Formula & Space group & System & Method & Remark & Result & expt. \\
\hline
orthorhombic Bi$_2$WO$_6$ & Pca2$_1$ & - & HSE & - & calculated least direct gap 3.37 eV; calculated band gap with spin-orbit coupling 3.35 eV & - \\
Sr4ZnSi3 & Pmm2 & - & r²SCAN & - & volume 28.8 Å³/atom & - \\
tetragonal KAg$_2$PS$_4$ & I$\bar{4}$2m & - & r²SCAN & - & binding energy of a hydrogen-like acceptor 111.2 meV; orbital radius of a hydrogen-like acceptor 7.2 Å; binding energy of a hydrogen-like donor 47.6 meV; orbital radius of a hydrogen-like donor 16.4 Å; static permittivity that screens a point charge 9.3 & - \\
β-Si$_3$N$_4$ & P6$_3$/m & - & DD-RSH-CAM & - & calculated band gap 6.91 eV & Si3N4 (amorphous): band gap = 5.0 eV (298 K) \\
orthorhombic Pd$_3$CuAl & Cmcm & - & r²SCAN & - & shear modulus 55 GPa; Young's modulus 150 GPa & - \\
(010) orthorhombic Ca$_3$Ni$_2$Sn$_3$ surface & Cmcm & - & r²SCAN & - & adsorption energy of O by r2SCAN -1.02 eV; adsorption energy of C by r2SCAN 2.74 eV; adsorption energy of C less that of O by r2SCAN 3.77 eV & - \\
Zr2Ir & Fd-3m & - & r²SCAN & - & volume 20.3 Å³/atom & - \\
(001) monoclinic HfTe$_3$ surface & P2$_1$/m & - & r²SCAN+D4 & - & adsorption energy of O by the try's functional 1.03 eV; adsorption energy of H2O by the try's functional -0.17 eV; adsorption energy of O less that of H2O by the try's functional 1.19 eV & - \\
(10$\bar{1}$2) hexagonal Ce$_3$Au$_2$Sb$_3$ surface & P6$_3$/mmc & - & r²SCAN & - & work function 3.78 eV & - \\
(411) cubic Ca$_3$Ir$_4$Ge$_4$ surface & I$\bar{4}$3m & - & GGA-PBEsol & - & surface energy 1.42 J/m2 & - \\
cubic ordered ZnSe$_{0.25}$S$_{0.75}$ & P$\bar{4}$3m & - & r²SCAN & - & electronic permittivity by r2SCAN 5.66 & - \\
BaLa2Ru & Pmmn & - & r²SCAN & - & calculated band gap 0.00 eV & - \\
Zn2SiO4 & I-42d & interstitial P & r²SCAN, against HSE06's band edges & - & defect's donor level, below the conduction-band bottom 1.20 eV; defect's acceptor level, above the valence-band top 3.85 eV; defect's deepest level, from the nearer band edge 2.24 eV & - \\
Ta6W3Ru & P21/m & (10-2) surface & r²SCAN & on (10−2), O next to Ta and W, H to Ta & energy of H2O's fragments side by side in r2SCAN -2.86 eV & - \\
(111) L12 MnPt$_3$ surface & - & - & r²SCAN & - & adsorption energy of CO by r2SCAN -1.87 eV; adsorption energy of C by r2SCAN 1.77 eV; adsorption energy of C less that of CO by r2SCAN 3.64 eV & - \\
(110) tetragonal Rb$_2$CdSnTe$_4$ surface & I$\bar{4}$2m & - & r²SCAN+rVV10 & - & ionization energy 3.43 eV & - \\
(110) orthorhombic CuGaTeS surface & I2$_1$2$_1$2$_1$ & - & r²SCAN & - & surface energy 0.36 J/m2 & - \\
Ti3ZnB4 & Pmmm & - & r²SCAN & - & formation energy -0.89 eV/atom & - \\
hexagonal SrGaSn & P6$_3$/mmc & - & r²SCAN & - & density 5.38 g/cm³; energy above competing phases -15 meV/atom; cohesive energy 3.27 eV/atom; states at Fermi level 0.17 per eV per atom & - \\
(111) orthorhombic AlWCl$_8$ surface & Cmcm & - & r²SCAN & - & surface energy 0.03 J/m2 & - \\
CaZrP2 & R-3m & - & HSE & - & net magnetic moment 0.00 μB/atom & - \\
HoNiAl4 & Cmcm & - & r²SCAN & - & bulk modulus 103 GPa & - \\
trigonal Fe$_5$Ge & P$\bar{3}$m1 & - & r²SCAN & - & mean energy of a set of vacancies 0.99 eV & - \\
(130) orthorhombic Ba$_4$BiS$_2$ surface & Cmcm & - & LDA & - & surface energy 0.44 J/m2 & - \\
Co2TaGa & Fm-3m & no spin & r²SCAN & - & volume 12.7 Å³/atom & Co2TaGa (Fm-3m): volume = 12.99 Å³/atom (diffraction) \\
orthorhombic Sc$_2$ZrN$_3$ & Immm & carbon interstitial defect & r²SCAN & - & binding energy of one added C atom -4.30 eV; volume that one added C atom takes up 13.0 Å³; change of the cell's net moment with one C atom added 0.00 μB & - \\
monoclinic Ga$_2$Te$_5$ & C2/m & - & r²SCAN & - & formation energy -0.29 eV/atom & - \\
orthorhombic Sc$_2$Te$_3$ & Fddd & chlorine interstitial defect & the study of a defect in HSE06 (with r²SCAN+rVV10's lattice and size correction) & - & defect's donor level by HSE06, below the conduction-band bottom 0.23 eV; defect's acceptor level by HSE06, above the valence-band top 0.38 eV; defect's deepest level by HSE06, from the nearer band edge 0.23 eV & - \\
tetragonal ordered BeTe$_{0.75}$Se$_{0.25}$ & P$\bar{4}$m2 & substitutional tin impurity at the selenium site & r²SCAN, against HSE06's band edges & - & defect's donor level, below the conduction-band bottom 2.04 eV; defect's acceptor level, above the valence-band top 1.45 eV; defect's deepest level, from the nearer band edge 1.17 eV & - \\
orthorhombic LaPd$_2$Au & Pmma & - & r²SCAN & - & formation energy -0.80 eV/atom & - \\
Sc10Ge3Te3 & P-62m & - & r²SCAN+rVV10 & - & calculated band gap 0.00 eV & - \\
trigonal Ir$_2$AlGe$_2$ & P$\bar{3}$m1 & - & r²SCAN & - & volume 15.8 Å³/atom & - \\